Calculated properties

Calculations on CaAlGeN3 (space group Cc) with r2SCAN+rVV10 yield a volume per atom of 12.5 Å³/atom.
With r2SCAN0, we obtain for NiAl16Hf7O40 (space group P1, triclinic) a theoretical band gap E_g of 3.40 eV.
With r²SCAN, we obtain for RbCu2Ga3O6 (space group R-3m, rhombohedral) a modulus of rigidity (G) of 63 GPa and an elastic modulus of 167 GPa.
With r²SCAN, we obtain for scandium disilicide (space group Cmcm, orthorhombic) a volume per atom of 16.8 Å³/atom. Experimentally, ScSi2 (P6/mmm) has a volume of 14.97 Å³/atom (diffraction).
With r²SCAN, we obtain for Th3Ni3Sb4 (space group I-43d) a compression modulus of 112 GPa.
With r²SCAN, we obtain for Ba2Ti5O7N2 (space group Fmm2, orthorhombic) a formation enthalpy of -2.94 eV atom⁻¹.
Calculations on HgBe4Te5 (space group C2, monoclinic) with r²SCAN yield a compression modulus of 55 GPa.
With HSE06, we obtain for LiRa2BiSe (space group P63/mmc, hexagonal) a theoretical E_g (direct) of 1.33 eV and a theoretical energy gap including spin-orbit interaction of 0.80 eV.
With r²SCAN, we obtain for LaAlWO6 (space group P-31c, trigonal) a formation enthalpy of -3.07 eV atom⁻¹.
With the study of a defect (r2SCAN, against HSE06's band edges), we obtain for a vacancy on the O sublattice in HZO (space group Pc, monoclinic) a formation energy of V_O at midgap in the O-poor limit of -0.78 eV.
With RPBE, we obtain for a (11-21) slab of ZrFeP (space group P-62m, hexagonal) (remark: on the ZrP side of (11−21), next to Fe and Zr) a RPBE energy barrier for dissociative chemisorption of N2(g) of 0.49 eV, a RPBE activation energy for N2* dissociation of 1.03 eV, a N2 dissociation TS energy (RPBE) of 0.49 eV and a RPBE energy of N2 fragments coadsorbed on neighboring sites of -0.98 eV.
With r²SCAN, we obtain for a (11-20) slab of LuAu7Sc6O14 (space group P63/m, hexagonal) a VBM depth below vacuum of 5.03 eV.
With GGA-PBEsol, we obtain for Ti8Pt8Si7Sb (space group F-43m, cubic) a net spin moment of 0.00 μB/atom.
Calculations on KCu3O4 (space group P4/mmm, tetragonal) with r2SCAN+U+rVV10 yield a theoretical band gap E_g of 1.04 eV.
Calculations on platinum monogermanide (space group Cmc21, orthorhombic) with r²SCAN yield a formation enthalpy of -0.44 eV atom⁻¹. As measured, PtGe (Pnma) has a formation enthalpy of -91 kJ/mol (by direct synthesis calorimetry).
Calculations on Bi8Mo7Se14S12 (space group P3, trigonal) with r2SCAN+rVV10 yield a formation enthalpy of -0.69 eV atom⁻¹.
Calculations on rock-salt MnO (space group Fm-3m) with r²SCAN yield a formation enthalpy of -1.89 eV atom⁻¹. Experiment gives MnO (Fm-3m) a formation enthalpy of -1.996 eV/atom (powder, tabulated thermochemical value).
Calculations on Ba4Mn4SiO3(PO4)(P2O7)3 (space group P1) with r2SCAN+U (remark: the magnetic order is undecided) yield a largest local moment of 4.18 Bohr magnetons, a saturation magnetization of 0.18 T and a FM stabilisation energy against the most favourable competing order of -2 meV per magnetic atom.
Calculations on Gd16MnSi7O40 (space group P1, triclinic) with HSE06 yield a theoretical band gap E_g of 2.90 eV.
Calculations on AcTcGe3 (space group Pm-3n) with r²SCAN yield a modulus of rigidity (G) of 30 GPa and an elastic modulus of 81 GPa.
With r2SCAN+U, we obtain for K18Ni10Sn11O40 (space group P1) (remark: the magnetic order is undecided) a net spin moment of 0.05 μB/atom.
Calculations on antimony(III) telluride (space group P-3c1, trigonal) with r2SCAN+D4 yield a theoretical band gap E_g of 0.59 eV. When Sb2Te3 (phase not stated) is measured, the band gap is 0.3 eV (thermal gap, slowly crystallized samples; zero gap also reported).
With r2SCAN+rVV10, we obtain for Ba6Hf3O10(O2)2 (space group C2/c) a net spin moment of 0.00 μB/atom.
With HSE06, we obtain for (H3O)Ti2O3(HF)F3·2H2O (space group P-1, triclinic) a theoretical band gap E_g of 3.75 eV.